DFT results

Nb₂Ag (P4/nmm) by vdW-DF2 => theoretical band gap 0.00 eV
Ca₅Mg (C2/m) by HSE06 hybrid DFT (remark: doubtful: it relaxed to a cell whose proportions differ from the given one's by over 8%) => density of states within about 0.2 eV of the Fermi energy 0.851 states/eV per atom
Al₄B₃P₇ (Imm2) by GGA-PBEsol => polycrystalline longitudinal sound velocity 8.803 km s⁻¹, polycrystalline shear wave velocity 5.144 km s⁻¹, θD^el 670.6 K
Pt₅Cu (P6̄2m) by SevenNet-l3i5 (machine-learned potential) => E_f -0.01 eV per atom
MoOs₃ (Pmmn), (100)-plane biaxial strain: +1.5%, cell clamped out of plane by HSE12s => density of states within about 0.2 eV of the Fermi energy 0.656 states/eV per atom, E_strained − E_unstrained 18.68 meV/atom, ⟨σ∥⟩ (tension positive) 13.57 GPa
TiAu₄Zn₃ (I4/mmm) by GGA-PBEsol => spin polarisation near the Fermi level 7.39 %
FeAlGe (I4mm) by HSE06 hybrid DFT => Hill-averaged Poisson ratio 0.244, polycrystalline longitudinal sound velocity 6.218 km s⁻¹, polycrystalline shear wave velocity 3.616 km s⁻¹, θD^el 507.7 K
TiPdSi₂ (P4/mmm), +1% equibiaxial strain in (001) by GGA-PBEsol => cell volume per atom 13.9 Å³ per atom
LaPd₆Pb (P4/mmm) by WC => density of states within about 0.2 eV of the Fermi energy 0.264 states/eV per atom
RhGa2 (P4/mmm) by SCAN (remark: doubtful: it includes the strain energy of another functional's geometry) => E_f -0.52 eV per atom
BaSrCuO₂F₂ (Cmcm) by SevenNet-0 (machine-learned potential) => cell volume per atom 16.2 Å³ per atom
ordered BeSiP₁.₅As₀.₅ (C2) by PET-OMAD-S (machine-learned potential) => E_f -0.34 eV per atom
Cs₃RbOI₂ (Immm), (001)-plane biaxial strain: +2%, cell clamped out of plane by r2SCAN meta-GGA => E_strained − E_unstrained 2.834 meV/atom, ⟨σ∥⟩ (tension positive) 0.514 GPa
CoCu₅ (P2/m) by EAM (force field) => cell volume per atom 11.7 Å³ per atom
NaGaTe₂ (Cccm) by GGA-PBEsol (remark: doubtful: the gap is so narrow that the bands may be inverted) => average electron effective mass 0.39 m_0
tantalum nitride (P6₃mc) by DFT-LDA => density of states within about 0.2 eV of the Fermi energy 0.223 states/eV per atom
TiAl3-type VPt₃, -3% strain along [001], no Poisson relaxation by GGA-PBEsol => theoretical band gap 0.00 eV
Ba₃NiO₄ (R3̄c), +0.5% equibiaxial strain in (0001) by GGA-PBEsol => lattice constant a 7.777 Å, c-axis lattice parameter 16.42 Å, crystal density 6.195 g cm⁻³, mean nearest-neighbor separation 2.263 Å, shortest O–neighbor distance in the first coordination shell 1.815 Å, d_max from O to its first coordination shell 2.711 Å
Al2B2P3Sb (P3m1), on the lattice of Al2B2P3As by r2SCAN meta-GGA => mean nearest-neighbor separation 2.112 Å, average distance from the Sb site to its 4 nearest neighbors 2.501 Å
Cu2HgAl2S5 (P1), Cm order with 68% unlike pairs by GGA-PBEsol => theoretical band gap 0.52 eV
CaAu₃Ni₂ (P6/mmm) by SevenNet-0 (machine-learned potential) => B0 132 GPa
sodium manganese dioxide (P2/c), -1.5% strain applied along the [001] axis by r2SCAN meta-GGA => largest atomic spin magnetic moment 3.614 μB; vs experiment: unstrained NaMnO2 (C2/m): ordered moment = 2.92 μB (for Mn, neutron powder diffraction)
B₄NP₂As (Pmm2), P = 3 GPa by HSE06+D3(BJ) => theoretical band gap 0.00 eV
1T''-vanadium ditelluride by rev-vdW-DF2 => cell volume per atom 24.2 Å³ per atom